In4Al2As3Sb3 (space group P3m1), +1.6% uniaxial strain along [11-20]
functional: PET-OMat-S (machine-learned potential)
volume: 31.1 Å^3/atom

ordered SnS₀.₅Se₁.₅ (space group P3m1, #156)
functional: PET-MAD-S 1.6+D3(BJ) (machine-learned potential)
shear modulus (VRH average): 19.41 GPa
aggregate Young's modulus Y (VRH): 49.57 GPa
elastic constant C11: 111.3 GPa
elastic constant C12: 40.91 GPa
elastic constant C13: 14.52 GPa
elastic constant C33: 35.12 GPa

GeAsSe, sheet
functional: PBE
lowest q = 0 optical phonon frequency ν_opt (minus sign if imaginary): 27.55 cm^-1

B₄N₃P (space group Pmm2, #25)
functional: PET-MAD-S 1.6 (machine-learned potential)
remark: without LO-TO splitting
top zone-centre optical mode: 1081 cm^-1

Zr3Si3N8 (space group R3), on the lattice of Zr3Ge3N8
functional: BLYP
remark: doubtful
reciprocal of the direction-averaged inverse hole effective mass: 2.394 m_0

Hf₃SSe₅ (space group R3, #146), -1% (0001) biaxial strain
functional: r²SCAN+D3(BJ)
a: 6.382 Å
lattice constant c: 18.57 Å
calculated density: 7.317 g cm⁻³
average nearest-neighbor distance ⟨d_NN⟩: 2.596 Å
distance from sulfur to the closest atom in its first coordination shell: 2.525 Å
maximum distance from S to its first-shell neighbors: 2.525 Å

Al₂Hf₂O₇ (aluminum hafnium oxide) (space group C2/m, #12)
functional: r2SCAN
computed E_g (direct): 4.231 eV

ordered Sn₀.₁₂₅Ge₀.₈₇₅Se (space group Cm, #8), (001) biaxial strain, ε_∥ = +2.4%, ε_⊥ = 0
functional: r²SCAN+rVV10
reciprocal of the direction-averaged inverse hole effective mass: 1.400 m_0
energy difference ΔE with respect to the unstrained lattice: 7.959 meV atom⁻¹
mean in-plane stress σ_∥ (positive = tensile): 2.045 GPa

Bi2OSCl2 (space group P-4m2)
functional: HSE03
computed band gap E_g: 1.89 eV

Ru-Ni-Cu-Al compound RuNiCuAl (space group P4mm, #99)
functional: MACE-MPA-0 (machine-learned potential)
volume: 12.4 Å^3/atom

ordered CdSe₀.₅Te₀.₅ (space group P4̄m2, #115)
functional: LDA
remark: doubtful: it includes the strain energy of another functional's geometry
energy per atom referenced to the P3m1 structure: -7.26 meV atom⁻¹

ordered Cd₀.₇₅Zn₀.₂₅Te (space group Cm, #8), (001) biaxial strain, ε_∥ = +3%, ε_⊥ = 0
functional: PW91
computed E_g (direct): 0.471 eV

Ca2BiCl (space group P3m1)
functional: LDA
K_0: 32 GPa

wurtzite AlN (space group P6₃mc, #186), -0.5% axial strain in the [0001] direction
functional: HSE06@PBE
computed band gap E_g: 5.53 eV
measured: unstrained AlN (wurtzite, P63mc): band gap = 6.0 eV (300 K)

Na2PdI6 (space group I4/mmm)
functional: HSE03
computed band gap E_g: 0.57 eV

ordered Si₀.₅Sn₀.₅ (space group Fm3̄m, #225)
functional: revTPSS
remark: doubtful: it includes the strain energy of another functional's geometry
formation energy: 0.25 eV/atom

TiSiTaC₃ (space group C222, #21)
functional: PBE
remark: doubtful
density of states within about 0.4 eV of the Fermi energy: 0.463 states/eV per atom

ordered In₀.₇₅Al₀.₂₅N (space group Cm, #8)
functional: MS2
computed band gap E_g: 0.40 eV

ordered CdS₀.₂₅Se₀.₅Te₀.₂₅ (space group Pm, #6)
functional: SCAN
electron effective mass: 0.09 m_0

Ba-Al compound BaAl₄ (space group I4/mmm, #139)
functional: revPBE
density of states within about 0.2 eV of the Fermi energy: 0.264 states/eV per atom

MgMnO3 (space group R-3)
functional: PBE
remark: not the ground state
elastic constant C44: 80.26 GPa
largest atomic spin magnetic moment: 2.450 Bohr magnetons
isotropic Poisson ratio (VRH): 0.271
polycrystalline P-wave velocity: 8.181 km s⁻¹
transverse elastic wave velocity in the polycrystal: 4.586 km s⁻¹
Debye temperature (elastic): 707.3 K
measured: ordered moment = 2.527 μB (for Mn, 3 K, powder neutron diffraction)

CuS (copper sulfide) (space group P4₂/mmc, #131), +3% (001) biaxial strain
functional: revPBE
density of states within about 0.2 eV of the Fermi energy: 0.430 states/eV per atom
⟨v_F⟩: 5.793 10⁵ m/s
energy difference ΔE with respect to the unstrained lattice: 8.890 meV atom⁻¹
mean in-plane stress σ_∥ (positive = tensile): 2.411 GPa

Cu₂NbN₂Br (space group P6̄m2, #187)
functional: PBEsol
computed band gap E_g: 0.00 eV

Li₃YBr₆ (lithium yttrium bromide) (space group Fm3̄m, #225)
functional: HSE06@PBE
computed E_g (direct): 3.991 eV